Computed values

Q: What does r²SCAN give for FeSnP$_{2}$O$_{8}$ (space group P2$_{1}$/m, #11)?
A: The calculated lowest unoccupied minus highest occupied band energy on the Brillouin-zone sampling grid (can exceed the band gap, 0 if smaller than 0.1 eV) is 0.14 eV.

Task: estimate the MACE-MPA-0 (machine-learned potential) result for SiC (space group R3m, #160) (remark: without LO-TO splitting).
Answer: top zone-centre optical mode 957 cm-1
As measured, SiC (3-layer polytype, F-43m) has a highest zone-centre phonon of 795 cm⁻¹ (Raman).